First-principles data

crystal	space group	functional	calculated band gap [eV]	measured
SnHgTl2Te4	I-42m, No. 121	HSE06	0.48	-
Ba2Be3N3Cl	P321	r²SCAN+rVV10	0.10	-
Ga3ZnSb3Te	Pmm2, No. 25	r2SCAN	0.47	-
Ti9Zr5S28	P2/m, No. 10	HSE06	0.82	-
CdLiCsSe2	I-4m2, No. 119	HSE06	2.67	-
TaBa2SbO6	R3, No. 146	HSE06	3.44	-
KI3Cl2	Cmcm, No. 63	HSE06	2.24	-
Al2Zn2RhLa	Cmmm, No. 65	PBEsol	0.00	-
Ba5O6	Cm, No. 8	HSE06	3.51	-
Ba2H2Te	I4/mmm, No. 139	r²SCAN+rVV10	2.02	-
CdAgRbAs4	I-4m2, No. 119	HSE06	0.00	-
PtCs2Ge	Cmcm, No. 63	r²SCAN+rVV10	0.00	-
rock salt ScSe	Fm-3m, No. 225	r2SCAN	0.00	-
Hf2NaN3	I4/mmm, No. 139	HSE06	2.78	-
Na4Li2PbO5	I4mm	r²SCAN+rVV10	1.88	-
CuYTe2	P2/m, No. 10	HSE06+D3	0.51	CuYTe2 (low-temperature trigonal, P-3m1): band gap = 0.6 eV (ceramic)
ScCuBa2O4	P4/mmm, No. 123	HSE06	3.45	-
HfAu4	C2/c	r2SCAN	0.00	-
Hf3CS2	R-3m	r2SCAN	0.00	-
Ca2RhH5	I4mm	G0W0 with spin-orbit coupling	1.61	-
NaSCN	Pnma, No. 62	r2SCAN	4.58	-
Cu2HgSiTe4	P-42m	HSE06	0.12	-
Zn2AsO4H	P1, No. 1	GW (G0W0@r²SCAN)	6.34	-
Na2GeB2O6	R-3m, No. 166	HSE06	4.04	-
Cs2Te2S	Cc, No. 9	r²SCAN+rVV10	1.08	-
TaIn2BrF6	P-3, No. 147	HSE06	2.70	-
ScBa2HO3	I4mm, No. 107	DD-r²SCANH with spin-orbit coupling	5.91	-
Ru3OsSi4	R3	r2SCAN	0.34	-
Ba4N2Te	P2/m, No. 10	r²SCAN+rVV10	0.60	-
PaCO	C2/m, No. 12	r2SCAN	0.00	-
LuReB4	Cmmm	r2SCAN	0.00	-
CaCdS2	P4/mmm	HSE06	1.11	-